Computed values

* ZrHfCSe (space group R3m, rhombohedral), -2.4% biaxial strain parallel to (0001): WC (remark: doubtful) average v_F 5.316 10⁵ m/s
* KAsO2 (potassium metaarsenite) (space group R-3m, rhombohedral): PBEsol hole effective mass (harmonic mean over directions) 2.224 m₀
* tetragonal PbTiO3 (space group P4mm): PBE+U theoretical lowest direct band-gap energy E_dir 2.899 eV
* NiRu2 (space group P-3m1, trigonal): vdW-DF-C09 (remark: doubtful: it includes the strain energy of another functional's geometry) formation energy per atom 0.15 eV atom⁻¹
* neighborite (sodium magnesium trifluoride): PET-MAD-S 1.6 (machine-learned potential) formation energy per atom -3.54 eV atom⁻¹ [expt.: formation enthalpy = -1716 kJ/mol (298 K)]
* gamma-Si3N4 (space group Fd-3m): PBE (remark: doubtful: it includes the strain energy of another functional's geometry) ΔE relative to P63/m 140.6 meV/atom
* Nb2CaSrO6 (space group P4/mmm, tetragonal): MACE-MPA-0 (machine-learned potential) Hill shear modulus 68.23 GPa, aggregate Young's modulus Y (VRH) 181.9 GPa, single-crystal elastic constant C11 353.9 GPa, single-crystal elastic constant C12 97.75 GPa, single-crystal elastic constant C13 93.83 GPa, single-crystal elastic constant C33 354.6 GPa
* HgCdTe2 (space group P-6m2, hexagonal), starting from the Amm2 structure: PBE+D3(BJ) cell volume per atom 34.3 Å³/atom
* PdSb (palladium monoantimonide) (space group F-43m, cubic): WC average DOS within approximately ±0.2 eV of the Fermi level 0.756 states/eV per atom, average v_F 7.769 10⁵ m/s
* Al5In (space group C2/m, monoclinic), uniaxial strain ε = +1.5% along [001]: PBE theoretical VBM–CBM gap 0.00 eV
* Hf2Mg3O7 (space group Cmc21, orthorhombic), (001) biaxial strain, ε_∥ = +4.5%, ε_⊥ = 0: r²SCAN theoretical lowest direct band-gap energy E_dir 4.337 eV
* ZnMgO2 (space group Cmmm, orthorhombic), -0.8% biaxial strain parallel to (001): r²SCAN cell volume per atom 12.2 Å³/atom